First-principles data

Compound	Symmetry	Case	Functional	Remark	Result	lab value
ordered AlSe<sub>0.875</sub>S<sub>0.125</sub>	Pm	iodine dopant on a selenium site (site 5 of 7), 1 in 14	rev-vdW-DF2	doubtful: the moment doesn't fit the electron count, so bands are partly filled on this k-mesh	net spin magnetization integrated over the cell 0.778 μB; maximum spin magnetic moment on a single atom 0.039 μB	-
HfZr<sub>3</sub>CN<sub>3</sub>	Amm2	lead dopant on a hafnium site, 1 in 4	PBEsol	-	unit cell dimension a 3.259 Å; b 6.522 Å; c-axis lattice parameter 9.225 Å; average bond length at the dopant site (6 nearest neighbors) 2.460 Å; volume change per atom 2.689 %	-
SnGe<sub>3</sub>S<sub>5</sub>Se<sub>3</sub>	Cm	-	PBEsol	-	volume per atom 21.3 A^3/atom	-
NiCuAl<sub>3</sub>	P3m1	(11-20) facet, 8.1 Å film	PBEsol	-	⟨d<sub>NN</sub>⟩ 2.406 Å; film thickness measured between the outermost atomic centers 6.264 Å; minimum atomic pair distance r<sub>min</sub> 2.336 Å	-
ordered Zr<sub>0.4</sub>Ti<sub>0.6</sub>N	C2/m	-	PET-MAD-S 1.6 (machine-learned potential)	-	K<sub>0</sub> 234 GPa	-
WSiC<sub>2</sub>	P6<sub>3</sub>mc	-	MACE-MPA-0 (machine-learned potential)	-	formation energy 0.21 eV per atom	-
zinc-blende GaN	F-43m	-	AM05	-	volume per atom 11.4 A^3/atom	GaN (P63mc): volume = 11.52 Å³/atom (diffraction)
AgBiO<sub>2</sub>	R-3m	-	r2SCAN	-	volume per atom 18.4 A^3/atom	-
LiZrNbCu	Pmm2	neutral niobium on the lithium site (next to 2 Cu, 2 Li, 6 Nb and 1 Zr), 32-atom cell	PBE	-	average outward breathing displacement of the defect's nearest neighbours 0.043 Å; largest host-atom relaxation distance 0.274 Å	-
Ti<sub>3</sub>Hf<sub>2</sub>C<sub>2</sub>N<sub>3</sub>	Cm	-	PBEsol	-	unit cell dimension a 10.24 Å; b 3.091 Å; c-axis lattice parameter 7.582 Å; ∠(a, c) of the conventional cell 119.1 degrees	-
Ba<sub>4</sub>HgCdSn<sub>2</sub>	R-3m	-	PET-MAD-S 1.6 (machine-learned potential)	-	C<sub>44</sub> 15.72 GPa; Poisson's ratio (Hill) 0.251; longitudinal wave speed c<sub>L</sub> in a polycrystal 2.920 km/s; speed of sound (shear waves, polycrystal) 1.685 km/s; Debye temperature from elastic constants 166.1 K	-
B27 TiSi	-	-	LDA	doubtful: it includes the strain energy of another functional's geometry	formation energy -0.84 eV per atom	formation enthalpy = -164.6 kJ/mol (298 K)